{"formula": "Al4N3P", "sg": "Pm", "xc": "DFT (PBEsol)", "hole effective mass (harmonic mean over directions) [m_e]": 0.380, "G_VRH [GPa]": 81.12, "VRH-averaged elastic modulus E [GPa]": 206.8, "ν (Hill average)": 0.275, "Vickers hardness (empirical model) [GPa]": 12.25}
{"formula": "monoclinic Ge3O4", "sg": "P2_1/c", "case": "+0.75% uniaxial strain along [001]", "xc": "HSE06 hybrid DFT", "theoretical bandgap energy [eV]": 3.23}
{"formula": "tetragonal ordered InP0.8As0.2", "sg": "I-4m2", "xc": "GFN1-xTB (tight binding)", "volume [A^3/atom]": 26.9}
{"formula": "orthorhombic Cu2Rb3CsO4", "sg": "Amm2", "xc": "SevenNet-l3i5 (machine-learned potential)", "G_VRH [GPa]": 10.08, "VRH-averaged elastic modulus E [GPa]": 26.20, "ν (Hill average)": 0.300, "speed of sound (longitudinal, polycrystalline) [km s⁻¹]": 2.982, "transverse acoustic velocity vT in polycrystalline form [km s⁻¹]": 1.595, "θD^el [K]": 183.0}
{"formula": "monoclinic In5N2PSb2", "sg": "Cm", "xc": "DFT (PBEsol)", "formation energy from the elements [eV atom⁻¹]": 0.13}
{"formula": "hexagonal Zr4SbC2As", "sg": "P-6m2", "xc": "DFT-LDA", "formation energy from the elements [eV atom⁻¹]": -1.01}
{"formula": "orthorhombic VNbO5", "sg": "Ama2", "case": "+3.6% biaxial strain in the (001) plane", "xc": "DFT (PBEsol)", "strain energy Es [meV per atom]": 8.726, "mean in-plane normal stress in the tension-positive convention [GPa]": 2.016}
{"formula": "cubic PdFe4Cr", "sg": "F-43m", "xc": "rVV10", "remark": "doubtful", "DOS near EF (about ±0.2 eV) [states/eV per atom]": 0.783, "spin polarization around the Fermi energy [%]": -10.30, "largest atomic spin magnetic moment [μ_B]": 2.580}
{"formula": "tetragonal Ru2MoV3", "sg": "P4/mmm", "xc": "DFT (PBEsol)", "formation energy from the elements [eV atom⁻¹]": -0.24}
{"formula": "monoclinic Y2C3N6", "sg": "C2/m", "xc": "r2SCAN meta-GGA", "formation energy from the elements [eV atom⁻¹]": -0.97}
{"formula": "hexagonal WCdN2", "sg": "P6_3mc", "xc": "PET-OMat-S (machine-learned potential)", "formation energy from the elements [eV atom⁻¹]": -0.11}
{"formula": "tetragonal AlGa2ZnBa", "sg": "I-4m2", "case": "+1% uniaxial strain along [001]", "xc": "HSE03+SOC", "DOS near EF (about ±0.2 eV) [states/eV per atom]": 0.284, "strain energy Es [meV per atom]": 0.529, "uniaxial normal stress (compression negative) [GPa]": 0.708}
{"formula": "rhombohedral ZnHg2Cd2S5", "sg": "R3m", "xc": "r2SCAN meta-GGA", "hole effective mass (harmonic mean over directions) [m_e]": 0.249}
{"formula": "Ag2CdGeTe2Se2", "sg": "C2", "xc": "HSE06 hybrid DFT", "remark": "doubtful: it includes the strain energy of another functional's geometry", "Ag2CdGeTe4–Ag2CdGeSe4 mixing energy (I-42m endmembers as reference) [meV per atom]": 6.647}
{"formula": "tetragonal Ta4Hf4Se3S", "sg": "I4mm", "xc": "HSE06+D3(BJ)", "formation energy from the elements [eV atom⁻¹]": -0.98}
{"formula": "cubic TaRbF6", "sg": "Fm-3m", "xc": "DFT (PBEsol)", "remark": "without LO-TO splitting", "highest phonon wavenumber at q = 0 (without LO–TO splitting) [cm-1]": 685}
{"formula": "tetragonal Zn3Au2Rh", "sg": "P4/mmm", "xc": "DFT-LDA", "remark": "doubtful: it includes the strain energy of another functional's geometry", "formation energy from the elements [eV atom⁻¹]": -0.28}
{"formula": "Rb2OsO2F4", "sg": "C2/m", "xc": "r2SCAN+D3(BJ)-ATM", "formation energy from the elements [eV atom⁻¹]": -2.26}
{"formula": "orthorhombic WP2", "sg": "Cmc2_1", "xc": "MACE-MPA-0 (machine-learned potential)", "volume [A^3/atom]": 14.6, "expt.": "volume 14.64 Å³/atom (diffraction)"}
{"formula": "trigonal Pt2TiS2Se4", "sg": "P3m1", "case": "-1% biaxial strain in the (0001) plane", "xc": "r2SCAN+D3(BJ)", "min. optical phonon freq. at Γ (imag. as negative) [cm-1]": 25.48}
{"formula": "cubic InAg2Hf", "sg": "Fm-3m", "xc": "WC", "DOS near EF (about ±0.2 eV) [states/eV per atom]": 0.356, "average band velocity magnitude at EF [10⁵ m/s]": 7.075}
{"formula": "tetragonal ReRb3O4", "sg": "I-42m", "case": "on the lattice of Cs3ReO4", "xc": "r2SCAN+D3(BJ)", "theoretical bandgap energy [eV]": 2.25}
{"formula": "rhombohedral SnZrHfS6", "sg": "R3", "case": "on the lattice of HfTiSnS6", "xc": "r2SCAN+D3(BJ)", "theoretical Eg (direct) [eV]": 1.460}
{"formula": "Hf2GaSb3", "sg": "P-4m2", "case": "at 4.5 GPa", "xc": "HSE06 hybrid DFT", "min. optical phonon freq. at Γ (imag. as negative) [cm-1]": 84.30}
{"formula": "Hf2ZrS2Se4", "sg": "C2/m", "case": "-2% biaxial strain in the (001) plane", "xc": "rVV10", "remark": "without LO-TO splitting", "highest phonon wavenumber at q = 0 (without LO–TO splitting) [cm-1]": 300}
{"formula": "hexagonal GaAuY", "sg": "P6_3/mmc", "xc": "SCAN", "DOS near EF (about ±0.2 eV) [states/eV per atom]": 0.431}
{"formula": "tetragonal Li2KF3", "sg": "I4/mmm", "xc": "HSE06 hybrid DFT", "theoretical Eg (direct) [eV]": 9.404, "hole effective mass (harmonic mean over directions) [m_e]": 2.054}
{"formula": "cubic MoSrBa2O6", "sg": "Fm-3m", "xc": "HSE06 hybrid DFT", "volume [A^3/atom]": 15.8}
{"formula": "orthorhombic HfCaO3", "sg": "Cmcm", "xc": "DFT-LDA", "formation energy from the elements [eV atom⁻¹]": -3.77, "expt.": "HfCaO3 (Pnma): formation enthalpy -433 kcal/mol, or -3.755 eV/atom (298 K)"}
{"formula": "orthorhombic IrTi2Si5", "sg": "C222", "xc": "rSCAN", "DOS near EF (about ±0.2 eV) [states/eV per atom]": 0.450}
{"formula": "rhombohedral PbPdF6", "sg": "R-3m", "xc": "r2SCAN meta-GGA", "volume [A^3/atom]": 13.4}
{"formula": "monoclinic Al2Sc2InYN6", "sg": "Cm", "xc": "r2SCAN meta-GGA", "effective mass of electrons [m_e]": 0.46}